Simulation summary

Within DFT-PBEsol, ULa6O12 [R-3] (+1.5% (0001) biaxial strain, out-of-plane dimension fixed) is found to have a ΔE vs. the undeformed cell of 6.789 meV per atom and an average in-plane stress (tensile positive) of 4.284 GPa. Within DFT-r2SCAN, CaTiIrAl [P4/nmm] (-1.5% biaxial strain in the (110) plane, other dimensions held) is found to have a ΔE vs. the undeformed cell of 6.985 meV per atom and an average in-plane stress (tensile positive) of -4.156 GPa. Al3CuCo3W [P4mm] was studied in DFT-HSE06, where its DOS near EF (about ±0.2 eV) equals 0.343 states/eV per atom, its near-EF spin polarization equals 16.77 % and its largest atomic spin magnetic moment equals 2.224 μB. Within DFT-PBEsol, Y2Ru6Al3B [P-6m2] is found to have a formation energy of -0.28 eV/atom. SeO2Cl2 [Fdd2] (at 4 GPa) was studied in HSE06+D3, where its calculated electronic band gap equals 4.15 eV. Within DFT-r2SCAN, NiZrSi3 [Cmmm] is found to have an atomic volume of 14.9 A^3/atom. Experimentally, unstrained CuInSe2 (I-42d) has a volume of 24.29 Å³/atom (diffraction). copper indium diselenide (CuInSe2) [R-3m] (+3% (0001) biaxial strain) was studied in MACE-MPA-0 (machine-learned potential), where its atomic volume equals 21.5 A^3/atom. Rh5Pd3Ta [Imm2] was studied in DFT-HSE06, where its calculated electronic band gap equals 0.00 eV.